Simulation summary

ordered W0.5Mo0.5O3 (No. 51) | PET-OMat-S (machine-learned potential) (remark: without LO-TO splitting) | highest zone-center phonon 993 cm-1
KYHf2O6 (No. 38) | MACE-MPA-0+D3(BJ) (machine-learned potential) | volume 13.8 Å³/atom
MgCuO2 (No. 187) | DFT (PBEsol) | density 4.577 g/cm³ | mean distance to the nearest neighbour 2.011 Å | lattice constant a 3.484 Å | lattice constant c 4.136 Å | mean distance from the Cu site to its 4 nearest neighbours 2.026 Å
NiAl2 (P-3m1), +1.5% biaxial strain in the (0001) plane, other dimensions held | SevenNet-0 (machine-learned potential) (remark: without LO-TO splitting) | highest zone-center phonon 369 cm-1
ordered Zr1.5Hf1.5N4 (No. 44) | PET-MAD-S 1.6 (machine-learned potential) | volume 13.3 Å³/atom
Ni3Si (No. 221), -1% biaxial strain in the (001) plane | AM05 | volume 10.3 Å³/atom
D019 Ti3Ga (P63/mmc), +1.5% uniaxial strain along [11-20] | PET-MAD-S 1.6+D3(BJ) (machine-learned potential) | lowest optical phonon at the zone centre (negative if imaginary) 133.7 cm⁻¹
Au2PdInSn4 (No. 10), +0.75% biaxial strain in the (001) plane | DFT (PBEsol) | volume 23.3 Å³/atom
MnFeGe2 (No. 191), +1% biaxial strain in the (0001) plane | DFT-LDA | density of states within about 0.4 eV of the Fermi level 0.942 states/eV per atom | spin polarisation near the Fermi level -15.15 % | largest spin moment on one atom 1.437 μB | energy relative to the unstrained cell 3.385 meV/atom | mean in-plane stress, positive in tension 3.770 GPa
Ta5Nb5Si6 (I-4), +2.4% biaxial strain in the (001) plane | MACE-MPA-0 (machine-learned potential) | volume 16.4 Å³/atom
NbWTe4, freestanding sheet, +3% uniaxial strain along a shortest lattice vector | revPBE | work function 4.82 eV
Ga2AlPSb2 (No. 156) | PET-OMat-S (machine-learned potential) | bulk modulus 52 GPa
HfPtS4 (No. 10) | SCAN (remark: doubtful: it includes the strain energy of another functional's geometry) | formation energy -1.08 eV/atom
delta-Pd2Al3 (P-3m1), -3% biaxial strain in the (11-20) plane | DFT (PBEsol) | density of states within about 0.2 eV of the Fermi level 0.235 states/eV per atom | mean in-plane stress, positive in tension -9.324 GPa
purple plague (AuAl2) | SevenNet-0 (machine-learned potential) | volume 18.6 Å³/atom [experiment: volume = 18.00 Å³/atom (diffraction)]
NbSe2, freestanding sheet, -0.5% biaxial strain in its plane | DFT-LDA | lowest optical phonon at the zone centre (negative if imaginary) 127.3 cm⁻¹
HfTi6N7 (No. 139), +2% biaxial strain in the (001) plane, other dimensions held | GFN1-xTB (tight binding) | energy relative to the unstrained cell 13.17 meV/atom | mean in-plane stress, positive in tension 9.592 GPa
hexagonal WSi2 (P6222), -1.2% biaxial strain in the (0001) plane | HSE06 hybrid DFT | computed band gap 0.55 eV [experiment: WSi2 (hexagonal, P6222): band gap = 0.4 eV (film, from temperature dependence of resistivity, resistivity versus temperature)]
BVO4 (I-4), at 6 GPa | MS2 | electron effective mass 2.81 m_e
Zr3CN2 (No. 12) | DFT (PBEsol) | density of states within about 0.4 eV of the Fermi level 0.276 states/eV per atom
vacancy-ordered double perovskite Rb2SnBr6 (Fm-3m) | DFT (PBE) | Poisson's ratio (Hill average) 0.286 | longitudinal speed of sound in a polycrystal 2.017 km/s | transverse speed of sound in a polycrystal 1.104 km/s | elastic Debye temperature 110.0 K
S (No. 152) | PBE+D3(BJ) | density 2.234 g/cm³ | mean distance to the nearest neighbour 2.077 Å | lattice constant c 4.410 Å | mean distance from the S site to its 2 nearest neighbours 2.077 Å [experiment: S (S8 molecular solid, Fddd): density = 2.07 g/cm³ (298 K)]
LaY2ScO6 (No. 156) | DFT (PBE) | lattice constant a 3.693 Å | lattice constant c 11.74 Å | density 5.478 g/cm³ | mean distance to the nearest neighbour 2.252 Å
ZnGeN2 (R3m), at 15 GPa | DFT (PBEsol) (remark: without LO-TO splitting) | highest zone-center phonon 833 cm-1 [experiment: ZnGeN2 (Pna21) at ambient pressure: highest zone-centre phonon = 785.9 cm⁻¹ (single crystal, polarized micro-Raman)]
ordered NaPbCl1.5I1.5 (No. 115) | DFT (PBE) (remark: doubtful) | electron effective mass 0.34 m_e
ordered In0.5Al1.5O3 (No. 146) | SCAN | electron effective mass 0.39 m_e
ZnTe (No. 186) | HSE06@PBE | computed band gap 2.10 eV [experiment: ZnTe (F-43m): band gap = 2.26 eV]
PbRu2SnO6 (No. 123) | DFT (PBEsol) | density 8.588 g/cm³ | mean distance to the nearest neighbour 2.119 Å | lattice constant a 3.922 Å | lattice constant c 7.843 Å | mean distance from the Ru site to its 6 nearest neighbours 1.961 Å
PbSnTe2 (No. 123), +0.75% uniaxial strain along [100] | DFT (PBEsol) | volume 32.4 Å³/atom
ordered AlSb0.25As0.75 (No. 215), +1.5% biaxial strain in the (001) plane, other dimensions held | r2SCAN meta-GGA | energy relative to the unstrained cell 5.244 meV/atom | mean in-plane stress, positive in tension 2.222 GPa
α-LiGaO2 (R-3m) | DFT (PBEsol) (remark: doubtful) | hole mass (harmonic mean over directions) 1.510 m_e
fcc Fe (Fm-3m) | DFT (PBE) (remark: not the ground state) | volume 10.6 Å³/atom [experiment: volume = 11.58 Å³/atom (diffraction)]